First-principles data

rhombohedral Pb4GeSe3Te2 (R-3m, #166) | r2SCAN+rVV10 | volume 29.4 Å³/atom
cubic MgHf3N (Pm-3m, #221) | PBEsol | volume 17.3 Å³/atom
triclinic ordered CuIn0.5Al0.5S1.5Te0.25Se0.25 (P1, #1), pressurized to 2 GPa | r2SCAN | volume 20.6 Å³/atom
tetragonal Ta4RhNi (I422, #97) | HSE06 | volume 16.2 Å³/atom
tetragonal ordered Fe3Sn0.5Si0.5 (P4/mmm, #123), +1.2% uniaxial deformation along [110] | PBEsol | volume 11.9 Å³/atom
monoclinic Ti2IrAl5 (C2/m, #12) | LDA | volume 14.9 Å³/atom
Li2MoF6 (P312), -1.5% biaxial strain in the (0001) plane | r2SCAN | volume 10.8 Å³/atom; vs observed: unstrained Li2MoF6 (P42/mnm): volume 11.21 Å³/atom (diffraction)
AlB2-type yttrium disilicide, +2% uniaxial deformation along [0001] | SevenNet-l3i5 (machine-learned potential) | volume 19.5 Å³/atom; vs observed: unstrained YSi2 (P6/mmm): volume 17.71 Å³/atom (diffraction)
ZrV3 (P4/nmm) | AM05 | volume 15.5 Å³/atom
hexagonal Ag2UF6 (P-62m, #189) | GAM | volume 14.9 Å³/atom
B2Al5P7 (R3m), at 4 GPa | CHGNet 0.3.0 (machine-learned potential) | volume 17.1 Å³/atom
TiWO5 (Amm2), -2% biaxial strain in the (010) plane | SevenNet-l3i5 (machine-learned potential) | volume 13.0 Å³/atom